Calculated properties

Formula, Space group, Case, Functional, Remark, Result, experiment
NiTiCl6, R3, "isolated sheet, 2 layers thick", PBE+D3(BJ), -, calculated E_gap 1.33 eV, -
CaAgZn, C2/m, "(001) surface, 10.6 Å film", DFT (PBEsol), -, density of states within about 0.2 eV of the Fermi energy 0.589 states/eV per atom, -
CdZn5S3Se3, P3m1, "Ga substituting for Zn (site 3 of 5), 5% Ga", r2SCAN meta-GGA, -, "unit-cell edge length a 3.965 Å; lattice parameter c 19.59 Å; ⟨d_NN⟩ (dopant site, 4-fold coordination) 2.483 Å; volumetric strain based on volume per atom 0.951 %", -
ordered Sc0.8Al0.2N, C2/m, "neutral N_i center, 30-site supercell, all Δμ = 0 relative to the elemental phases", r2SCAN+rVV10, doubtful: it includes the strain energy of another functional's geometry, ΔE_f 3.37 eV, -
CrAu3(111) surface, Pm-3m, 4.7 Å thick film, r2SCAN meta-GGA, -, magnetic moment 1.14 Bohr magnetons per atom, -
InGaAlAs3, Cm, "Sn_Ga center (site 2 of 2), 1/6 substitution", SevenNet-l3i5 (machine-learned potential), -, energy of substitution 0.65 eV, -
ordered W0.5Mo0.5Si2(010) surface, Cmmm, 11.7 Å thick film, DFT (PBEsol), -, mean nearest-neighbour distance 2.550 Å; distance between the top and bottom atomic planes of the slab 10.25 Å; shortest interatomic distance 2.507 Å, -
NbSTe, R3m, "isolated sheet, 1 ML", rev-vdW-DF2, -, density of states within about 0.2 eV of the Fermi energy 1.168 states/eV per atom, -
Al4Se3S, P3m1, "Ge substituting for Al (site 4 of 4), 1 in 16", r2SCAN+D3(BJ), -, energy of substitution 1.99 eV, -
ScInSi2O7, C2, -, r2SCAN meta-GGA, doubtful: it includes the strain energy of another functional's geometry, heat of formation -3.00 eV/atom, -
Ni3Sn3Bi, Cm, "Cu substituting for Ni (next to 1 Bi, 3 Ni and 6 Sn), 6.67% Cu", r2SCAN meta-GGA, -, "unit-cell edge length a 12.38 Å; length of lattice vector b 4.101 Å; lattice parameter c 5.299 Å; ⟨d_NN⟩ (dopant site, 10-fold coordination) 2.726 Å; volumetric strain based on volume per atom 0.566 %", -
ordered In0.25Ga0.25Al0.5Sb, R3m, -, PET-MAD-S 1.6 (machine-learned potential), without LO-TO splitting, top zone-centre optical mode 319 1/cm, -
Y3ScAl2N6, C2, -, PET-OMat-S (machine-learned potential), -, mean atomic volume 12.3 Å^3/atom, -
beta-TeO2, -, "isolated sheet, 1 ML", r2SCAN meta-GGA, -, harmonic mean of the directional hole effective masses 0.690 m₀, -
rutile-type IrO2(100) surface, -, 4.5 Å thick film, DFT (PBEsol), doubtful: it includes the strain energy of another functional's geometry, E_surf 2.21 J m⁻², -
Sb2SeTe2(010) surface, Cm, 8.4 Å thick film, RPBE+D3, doubtful: it includes the strain energy of another functional's geometry, E_surf 0.47 J m⁻², -
LaY3Ta2Nb2O16, C2, -, r2SCAN meta-GGA, -, heat of formation -3.54 eV/atom, -
Ge3Si3N8, Cc, -, PET-OMat-S (machine-learned potential), -, heat of formation -0.63 eV/atom, -
beta-GaSe, -, "isolated sheet, 2 layers thick", PBE+D3(BJ), -, ionization energy 5.47 eV, GaSe (P-6m2): ionisation energy 5.4 eV (ultraviolet photoemission in ultrahigh vacuum)
body-centered cubic K, -, -, DFT (PBEsol), -, theoretical density 0.940 g cm⁻³, "density 0.855 g/cm³ (bcc, 293 K)"
InGaScAlO6, Cm, -, DFT-LDA, doubtful: it includes the strain energy of another functional's geometry, ΔE_mix vs. Cm InGaAl2O6 and Cm InGaSc2O6 -40.25 meV atom⁻¹, -
ScLaBiAlO6, R3, -, r2SCAN meta-GGA, -, electron effective mass 0.48 m₀, -
PtPdGeSi(010) surface, Pmc2_1, 18.3 Å thick film, DFT (PBEsol), -, density of states within about 0.2 eV of the Fermi energy 0.326 states/eV per atom, -
ordered Mg0.5Cd0.5Se(110) surface, I-42d, 10.6 Å thick film, r2SCAN meta-GGA, -, ionization energy 6.29 eV, -
HfWO4, Cmmm, "(100) surface, 13.5 Å film", r2SCAN meta-GGA, -, density of states within about 0.2 eV of the Fermi energy 0.304 states/eV per atom, -
cuprite (Cu2O), -, "(111) facet, 4.9 Å thick film", vdW-DF2, -, electron affinity 4.93 eV, "Cu2O (cuprite, Pn-3m): electron affinity 3.3 eV (approximate)"
ordered W0.5Mo0.5Se0.75Te1.25, P3m1, "Sb_Te center (site 4 of 5), 1/15 substitution", rev-vdW-DF2, doubtful, total spin magnetic moment of the cell 0.297 μB; largest atomic spin magnetic moment 0.032 μB, -
As2Se3, C2/m, "sheet, 2 layers", r2SCAN+D3(BJ), -, calculated E_gap 0.83 eV, "bulk As2Se3 (amorphous): optical gap 1.76 eV (300 K, liquid quenched)"
MoPBr, P6_3mc, -, PBE+D3(BJ), -, mean atomic volume 18.3 Å^3/atom, -
TiTaCN(11-20) surface, R3m, 4.6 Å thick film, PET-MAD-S 1.6 (machine-learned potential), -, E_surf 3.51 J m⁻², -
ordered Sc0.4In0.4Al0.2N(100) surface, C2/m, 18.3 Å thick film, DFT (PBEsol), -, work function φ 5.12 eV, -
AuSbTe2, R3m, -, DFT (PBEsol), -, density of states within about 0.4 eV of the Fermi energy 0.579 states/eV per atom, -